DFT results

compound & symmetry & case & theory & remark & ionization energy [eV] & experiment \\
\hline
silicon carbide & Cm & (010)-oriented surface, 4.3 Å film & DFT (PBEsol) & - & 4.80 & SiC (cubic, F-43m): ionisation energy = 7 eV (photoemission threshold) \\
Na2ClF & P4/mmm & (110) surface, 5.3 Å film & DFT (PBEsol) & - & 6.83 & - \\
zinc silicon nitride & P3m1 & (11-20)-oriented surface, 9.2 Å film & HSE06@PBE & - & 6.16 & - \\
VTaO4 & I-4m2 & (100) surface, 3.9 Å film & DFT (PBEsol) & - & 4.61 & - \\
Al1 As1 Ga1 Sb1 & Cm & (010)-oriented surface, 4.2 Å film & DFT (r2SCAN) & - & 5.61 & - \\
ordered AlP0.5As0.5 & R3m & (11-20)-oriented surface, 9.9 Å film & DFT (PBE) & - & 5.48 & - \\
CuPt-ordered GaAlAs2 & R3m & (11-20) surface, 4.1 Å film & PBE+D3(BJ) & - & 5.42 & - \\
Cd1 Hg1 Se1 Te1 & R3m & (11-20)-oriented surface, 8.9 Å film & DFT (PBEsol) & - & 5.27 & - \\
I6 Na2 Re1 & - & atomically thin sheet & DFT (r2SCAN) & - & 6.54 & - \\
rhombohedral tungsten disulfide & - & atomically thin sheet, 2 layers & HSE06@PBE & doubtful & 5.48 & WS2 (R3m): ionisation energy = 5.74 eV (film, 1 layer) \\
ordered In0.5Ga0.5Se & P3m1 & atomically thin sheet, 3 layers & r2SCAN+D3(BJ) & doubtful & 5.55 & - \\
MoSeTe & R3m & sheet, 3 layers & DFT-LDA & doubtful & 3.72 & - \\
chalcopyrite copper gallium diselenide & - & (110)-oriented surface, 7.9 Å film & DFT-LDA & - & 5.33 & - \\
In2 Se5 & - & atomically thin sheet & DFT (PBEsol) & - & 5.41 & - \\
H1 Si3 Sn1 & - & atomically thin sheet & DFT (r2SCAN) & - & 4.76 & - \\
Mg4ZnO5 & - & (100) film, about 9 Å thick ({211} on the underlying cubic axes), with Sn for the outermost Mg & DFT (PBEsol) & - & 5.20 & - \\
rock-salt sodium iodide & - & (110)-oriented surface, 6.8 Å film & DFT (PBE) & - & 5.39 & NaI (Fm-3m): ionisation energy = 7.26 eV (photoelectric threshold) \\
As4 O2 S1 Se3 & - & atomically thin sheet & DFT (PBE) & doubtful & 5.19 & - \\
Mg5 O6 Zn1 & C2/m & (100)-oriented surface, 19.0 Å film & DFT (PBEsol) & - & 4.97 & - \\
lithium nitride hydride & - & slab cut parallel to the (001) plane, about 10 Å thick & WC & - & 2.36 & - \\
2H-germanium & - & (11-20)-oriented surface, 8.0 Å film, hydrogen-capped & DFT (r2SCAN) & - & 4.75 & - \\
N2 Sc1 Y1 & - & slab cut parallel to the (100) plane, about 8 Å thick ({110} on the underlying cubic axes) & DFT (PBE) & - & 2.80 & - \\
boron nitride & P-6m2 & atomically thin sheet, 5 layers & DFT-LDA & - & 6.06 & - \\
AlSb & F-43m & (110) surface, 8.7 Å film & DFT (PBE) & - & 4.86 & ionisation energy = 5.22 eV (single crystal, (110) face, 2e+17 carriers per cm³, 300 K, p-type, photoemission threshold) \\
rutile hafnium oxide & - & (001)-oriented surface, 14.6 Å film & vdW-DF-C09 & - & 5.44 & - \\
Ge1 Si3 Sn2 & Imm2 & (100)-oriented surface, 6.1 Å film, hydrogen-capped & DFT (r2SCAN) & - & 4.67 & - \\
Pd1 Pt1 S2 Se2 & P-1 & atomically thin sheet, 1 layer & rev-vdW-DF2 & - & 5.51 & - \\
SnSi2 & P3m1 & (11-20) surface, 8.2 Å film, hydrogen-capped & DFT (PBE) & - & 4.59 & - \\
vacancy-ordered double perovskite cesium hexachlorostannate & Fm-3m & (111)-oriented surface, 18.6 Å film & PBEsol+D3(BJ) & - & 6.78 & - \\
ZnSnBr6 & - & sheet & DFT (PBEsol) & - & 7.07 & - \\
As2 Ga3 P1 & I-4m2 & (100)-oriented surface, 6.0 Å film & DFT (r2SCAN) & - & 5.34 & - \\
rock-salt cesium chloride & - & (001)-oriented surface, 3.4 Å film & DFT (PBE) & - & 5.63 & CsCl (Pm-3m): ionisation energy = 7.71 eV (photoelectric threshold) \\